Calculated properties

CoAl8 (I4/mmm) by DFT (PBEsol) (remark: doubtful: the cell is unstable against strain in DFT) -> stiffness matrix element C11 94.89 GPa, stiffness matrix element C12 123.8 GPa, stiffness matrix element C13 79.35 GPa, stiffness matrix element C33 157.3 GPa, stiffness matrix element C44 23.78 GPa
rock-salt HgTe (Fm-3m), at 3 GPa by hybrid DFT (HSE06) -> electronic DOS in a window of about ±0.2 eV centered on the Fermi energy 0.447 states/eV per atom, mean Fermi velocity ⟨vF⟩ 9.655 10⁵ m/s
In5GaAlN7 (R3m), -1% uniaxial strain parallel to [0001] by DFT (PBEsol) -> elastic strain energy 1.343 meV/atom, uniaxial stress (tension positive) -3.557 GPa
tetragonal WO3 (P4/ncc), +1.2% uniaxial strain parallel to [100] by DFT (r2SCAN) -> theoretical smallest valence-to-conduction band gap at the same k-point 0.934 eV [measured: unstrained WO3 (P21/c): smallest direct gap 3.5 eV (direct optical gap, photoelectrochemical)]
B19 TiPt (Pmma) by DFT (LDA) -> cell volume per atom 14.8 Å^3/atom [measured: TiPt (Pm-3m): volume 16.26 Å³/atom (diffraction)]
Mg2SeS (P-4m2), uniaxial strain ∥ [100]: -3%, transverse dimensions constant by DFT (LDA) -> theoretical smallest valence-to-conduction band gap at the same k-point 2.572 eV
Ba5Cd (C2/m) by DFT (r2SCAN) -> average Cd-site bond length (8 nearest neighbors) 3.649 Å
ZnInSbTe (R3m) by B3LYP -> theoretical smallest valence-to-conduction band gap at the same k-point 1.107 eV
Ca2Ni4AgBi3 (P-4m2) by hybrid DFT (HSE06) -> cell volume per atom 20.5 Å^3/atom
Pb4Cd2TeSSe4 (C2), ε_biax = -1.6% in the (100) plane by hybrid DFT (HSE06) -> theoretical smallest valence-to-conduction band gap at the same k-point 0.974 eV
Fe2PdPtTe8 (C2/m), ε_biax = +2% in the (001) plane by PBEsol+DMFT -> largest screened d-shell local moment in the paramagnetic phase 0.906 μB, max. d-shell μ_inst 1.827 μB, m*/m_band 1.713
CaN6 (Fddd) by hybrid DFT (HSE06) -> first-shell Ca bond distance (max.) 2.616 Å
NiGaO3 (P63/mmc) by MACE-MPA-0 (machine-learned potential) -> cell volume per atom 10.5 Å^3/atom
Fe2P2O7 (C2/m) by hybrid DFT (HSE06) -> cell volume per atom 11.0 Å^3/atom [measured: Fe2P2O7 (P21/c): volume 10.37 Å³/atom (296 K, diffraction)]
Lu2Pt2O7 (Fd-3m), ε_biax = -1.2% in the (111) plane by DFT (r2SCAN) -> theoretical band gap 1.91 eV
ZnAlGaSe2Te2 (C2) by DFT (PBEsol) -> vt (polycrystal) 2.098 km/s, θD from the mean sound velocity 231.8 K
TiSi4C5 (R3m) by DFT (PBEsol) -> me* 0.52 m₀
BeAg2GeS4 (I-4) by DFT (r2SCAN) -> E_f -0.54 eV atom⁻¹
PdPt5 (C2/m), under 2.5 GPa by SG4 -> cell volume per atom 14.7 Å^3/atom
CsLiCdSe2 (Cm) by DFT (r2SCAN) -> theoretical band gap 2.18 eV
ZrTiMn2Co2 (Pc) by DFT (PBEsol) -> mass per unit volume 7.954 g/cm³, mean NN distance 2.455 Å, lattice parameter a 4.788 Å, cell parameter along the b axis 4.798 Å, unit cell dimension c 8.017 Å, β (conventional cell) 123.7 deg
Sc6AsN5 (P31m), ε_biax = +1% in the (0001) plane by DFT (LDA) (remark: doubtful: it relaxed to a cell whose proportions differ from the given one's by over 8%) -> elastic strain energy 0.454 meV/atom, mean in-plane normal stress in the tension-positive convention 0.565 GPa
C27H20OSe2 (P-1) by rVV10 (remark: doubtful) -> hole conductivity effective mass (directional harmonic mean) 4.533 m₀
C4H9PO4S (Pc), +1% uniaxial strain parallel to [001] by r2SCAN+rVV10 -> theoretical band gap 4.32 eV
Ti5C4N (Immm), +1.5% biaxial strain in the (010) plane by DFT (r2SCAN) -> first-shell N bond distance (max.) 2.205 Å, strain perpendicular to the (010) plane -0.650 %
CuHg2AlTe4 (Pmn21), -3% uniaxial strain parallel to [100] by DFT (r2SCAN) -> theoretical band gap 0.38 eV
Cd4ZnS5 (I-4m2) by TASK -> me* 0.22 m₀
AuAlTeSe (P4mm), under 8 GPa by DFT (PBEsol) -> theoretical band gap 0.00 eV
LiZrNiIn (P-43m) by optB86b-vdW -> electronic DOS in a window of about ±0.4 eV centered on the Fermi energy 0.546 states/eV per atom
NbV2Sn (Ama2) by HISS+SOC -> theoretical band gap 0.00 eV
SbIn3S4Te2 (Cm) by PET-MAD-S 1.6 (machine-learned potential) -> E_f -0.50 eV atom⁻¹
Cs6H4ClF (C2/m) by DFT (PBEsol) -> theoretical band gap 2.66 eV